Simulation summary

compound  symmetry  system  expt.  theory  volume [Å³/atom]
yttrium gallium nitride (YGaN2)  P3m1  -  -  PBEsol  14.6
Sc-Zn-Al compound Sc2ZnAl  Cmmm  -  -  HSE06  19.0
α-GeTe  R3m  -  GeTe (Fm-3m): volume = 27.16 Å³/atom (diffraction)  PET-MAD-S 1.6 (machine-learned potential)  27.8
Ta-Nb compound TaNb3  Cmcm  -  -  BEEF-vdW  18.2
Al4NP2Sb  P-4m2  -0.8% (110) biaxial strain  -  MACE-MPA-0 (machine-learned potential)  19.1
In3GaSe2S2  Cm  at 6 gigapascals  -  rVV10  22.1
Al3BP3As  Pmm2  -  -  r2SCAN+D3(BJ)  18.5
AgCuCdSiSe4  I-4  under uniaxial strain of +1.2% in the [110] direction  -  r2SCAN+D3(BJ)  23.6
Cd2PAt  I-42d  -  -  PBEsol  32.1
Rb2TeBr3Cl3  Cm  -  -  BLYP  39.5
zinc-blende mercury selenide  -  under uniaxial strain of -1.5% in the [111] direction  unstrained HgSe (F-43m): volume = 28.15 Å³/atom (diffraction)  LDA  28.0
zirconium selenide (Zr2Se)  P63/mmc  -  Zr2Se (Pnnm): volume = 19.98 Å³/atom (diffraction)  WC  21.2
Y3Au2Ag  P4/mmm  -  -  WC  22.6
copper zinc chloride (Cu2ZnCl4)  P-42m  -  -  GFN1-xTB (tight binding)  23.0
SnSi4Ge2C  Cm  -1.5% (001) biaxial strain  -  GFN1-xTB (tight binding)  19.8
silica  Ima2  -  SiO2 (P3221): volume = 12.56 Å³/atom (diffraction)  HSE06  18.1